First-principles data

Q: What does WC give for rock-salt HfN (Fm-3m, #225)?
A: The volume is 11.4 Å³/atom.
In experiments on it, the volume is 11.53 Å³/atom (diffraction).

Q: What does MACE-MPA-0 (machine-learned potential) give for Sn2SSe (R-3m, #166)?
A: The volume is 26.4 Å³/atom.

Task: estimate the DFT (LDA) result for Zr4Al2CN (P-3m1, #164).
Answer: volume 16.2 Å³/atom

Task: estimate the rSCAN result for BaCaTi2O6 (Amm2, #38) (-1.5% biaxial strain in the (001) plane).
Answer: electron effective mass 0.69 m_e

Task: estimate the DFT-PBE result for WMoO6 (P2_1/m, #11).
Answer: lattice constant a 6.710 Å, lattice constant b 5.311 Å, lattice constant c 6.710 Å, density 5.394 g/cm³, mean distance to the nearest neighbour 1.812 Å and β of the conventional cell 104.6 °

Q: What does DFT-PBE give for CaNi2As2 (I4/mmm, #139)?
A: The volume is 16.9 Å³/atom.

Task: estimate the DFT (LDA) result for FeTaO4 (C2/m, #12).
Answer: computed band gap 0.00 eV

Q: What does PBE+U give for CoNiF4 (I4/mcm, #140)?
A: The formation energy is -2.22 eV/atom.

Q: What does HSE06@PBE give for La2O2Se (P-3m1, #164) (-1% biaxial strain in the (0001) plane)?
A: The computed band gap is 3.64 eV.

Task: estimate the AM05 result for Sn2GeSiO8 (Cmm2) (-1% biaxial strain in the (001) plane).
Answer: computed smallest direct gap 0.966 eV

Task: estimate the DFT (LDA) result for γ-MgH2 (Pbcn, #60) (started as Pbcn).
Answer: mean electronic relative permittivity 4.314 and long-wavelength refractive index (mean over directions) 2.077
Measurements on MgH2 (alpha, rutile type, P42/mnm) find a refractive index of 1.95 (at 589.3 nm, in the basal plane, optical measurement).

Q: What does GW (G₀W₀@PBE) give for zinc-blende CdSe (F-43m)?
A: The computed smallest direct gap is 1.115 eV.
Experimentally, it has a band gap of 1.7 eV (zincblende, 300 K).